Computed values

## MnGa (Cmcm)
DFT (LDA) results
calculated electronic band gap: 0.00 eV

## SnHfSiGeO7 (P1)
TASK results
calculated electronic band gap: 4.26 eV

## Ba3Ti2O6 (I4/mmm)
DFT (r2SCAN) results
calculated electronic band gap: 0.00 eV

## ordered Nb2Te0.5Se0.5 (Imma)
HISS results
calculated electronic band gap: 0.00 eV

## AgAu2Cu9 (P-3m1)
DFT (r2SCAN) results
calculated electronic band gap: 0.00 eV

## K3Au2I (P4/mmm)
vdW-DF3-opt1 results
calculated electronic band gap: 0.22 eV

## CsCl-type LaCd
hybrid DFT (HSE06) results
calculated electronic band gap: 0.00 eV

## GaAl5As6 (C222), on the lattice of GaAl5P6
HSE12 results
calculated electronic band gap: 2.13 eV

## Y3Au3Ag3AlGa2 (Imm2)
DFT (r2SCAN) results
calculated electronic band gap: 0.00 eV

## Sc2InAlN4 (C2/m), -2.4% uniaxial strain along [100]
hybrid DFT (HSE06) results
calculated electronic band gap: 2.70 eV

## B2 MgO
LAK results
calculated electronic band gap: 3.57 eV
experimental value: MgO (Fm-3m): band gap = 7.7 eV (direct, optical)

## rhombohedral Al4C3, -4.5% uniaxial strain along [1-100]
hybrid DFT (HSE06) results
calculated electronic band gap: 1.51 eV
experimental value: unstrained Al4C3 (R-3m): band gap = 2.3 eV (single crystal, optical absorption)

## CdSnSiO5 (C2/c), at 16 GPa
DFT (LDA) results
calculated electronic band gap: 2.91 eV

## ordered Al0.5In0.5P0.25As0.25Sb0.5 (Cm), -1.5% uniaxial strain along [100], other dimensions held
r²SCAN+SOC results
remark: doubtful: the gap is so narrow that the bands may be crossed or inverted
calculated electronic band gap: 0.08 eV

## GaAl2Bi3 (Imm2), on the lattice of GaAl2Sb3
hybrid DFT (HSE06) results
calculated electronic band gap: 0.38 eV

## 3R-MoTe2 (R3m)
DFT (LDA) results
calculated electronic band gap: 0.68 eV
experimental value: MoTe2 (2H): band gap = 1.0 eV (bulk, approximate value)

## SrNaN (Cmcm)
PBEsol+D3(BJ) results
calculated electronic band gap: 0.00 eV

## Ca2NiPtN (P4/mmm)
DFT-PBEsol results
calculated electronic band gap: 0.00 eV

## Mg2HfRh4In (P4/mmm)
DFT (r2SCAN) results
calculated electronic band gap: 0.00 eV

## SnC (Imm2), on the lattice of GeC
HSE03 results
calculated electronic band gap: 0.00 eV

## LiCu2SbS4 (I-42m)
hybrid DFT (HSE06) results
calculated electronic band gap: 1.28 eV

## GeN3Cl (P2_1/m)
hybrid DFT (HSE06) results
calculated electronic band gap: 3.91 eV

## MgPdO3 (P6_322)
hybrid DFT (HSE06) results
calculated electronic band gap: 3.14 eV

## Pt2CuZn5 (I4/mmm)
DFT (r2SCAN) results
calculated electronic band gap: 0.00 eV